Simulation summary

zincblende CdTe in F-43m, no. 216; PBE+D3(BJ); theoretical E_g (direct) 0.837 eV; vs experiment: band gap 1.49 eV (300 K)
hexagonal ordered Mg0.5Zn0.5O in P-6m2, no. 187, -1% biaxial strain in the (0001) plane; HSE06@PBE; theoretical E_g (direct) 3.881 eV; vs experiment: Mg0.5Zn0.5O (alloy, P63mc): band gap 4.5 eV (film)